* NbMo2Cu (Ama2): PET-OMAD-S (machine-learned potential) formation energy per atom 0.12 eV per atom
* Al$_3$P$_2$As (P3m1, No. 156): DFT-r2SCAN (remark: without LO-TO splitting) top zone-centre optical mode 444 cm-1
* LaPdGa$_2$Si (lanthanum palladium gallium silicide) (Imm2, No. 44): vdW-DF3-opt2 mean atomic volume 18.9 A^3/atom
* Ba$_2$MgS$_2$Cl$_2$ (I4/mmm, No. 139): DFT-HSE06 calculated E$_g$^dir 3.946 eV
* intermetallic PtAu$_2$Cu$_9$ (P$\bar{3}$m1, No. 164): MACE-MPA-0 (machine-learned potential) C44 44.41 GPa, ν$_H$ 0.340, longitudinal acoustic velocity (polycrystalline average) 4.196 km s⁻¹, transverse elastic wave velocity in the polycrystal 2.064 km s⁻¹, θ$_D$ from the mean sound velocity 290.6 K
* Hg$_2$ZnTe$_3$ (mercury zinc telluride) (Imm2, No. 44): PBEsol+D3(BJ) mean atomic volume 31.1 A^3/atom
* CuAgGa$_2$Se$_4$ (copper silver gallium selenide) (I$\bar{4}$, No. 82): MS1 excess enthalpy over a mechanical mixture of I$\bar{4}$2d CuGaSe$_2$ and I$\bar{4}$2d AgGaSe$_2$ 9.876 meV per atom
* Te$_2$Se (R3m, No. 160): PET-MAD-S 1.6+D3(BJ) (machine-learned potential) (remark: without LO-TO splitting) top zone-centre optical mode 220 cm-1
* NaCuC$_2$ (sodium copper carbide) (P4/mmm, No. 123), +1% uniaxial strain along [100]: DD-r2SCANH calculated band gap 2.59 eV
* 10H-ZnS, +1.5% biaxial strain in the (11-20) plane: DFT-PBEsol (remark: without LO-TO splitting) top zone-centre optical mode 331 cm-1 [lab value: unstrained ZnS (F-43m): highest zone-centre phonon 277 cm⁻¹ (Raman scattering at room temperature)]
* intermetallic MoPt$_2$Zn (P4/mmm, No. 123): LDA (VWN) calculated band gap 0.00 eV
* intermetallic AuAg$_2$In (I$\bar{4}$m2, No. 119): DFT-PBEsol room-temperature resistivity 6.0 uOhm cm
* intermetallic SrAlSn$_3$ (I4mm, No. 107): rev-vdW-DF2 (remark: doubtful: this method may have relaxed the cell to another structure than the given one) density of states within about 0.2 eV of the Fermi energy 0.429 states/eV per atom
* intermetallic WRh$_2$Cu (Pmmm, No. 47): DFT-HSE06 bulk elastic modulus 266 GPa
* AlInGa2S4Se2 (P1), +2.4% uniaxial strain along [010]: MACE-MPA-0 (machine-learned potential) strain energy per atom 1.748 meV per atom, uniaxial tensile stress (negative in compression) 0.927 GPa
* FrAgCu$_2$Se$_2$ (francium silver copper selenide) (C2/m, No. 12), -2% biaxial strain in the (010) plane: DFT-PBEsol frequency of the lowest Γ-point optical mode (negative values denote imaginary frequencies) 44.93 cm-1, average electronic part of the relative permittivity 5.719, direction-averaged n(0) 2.391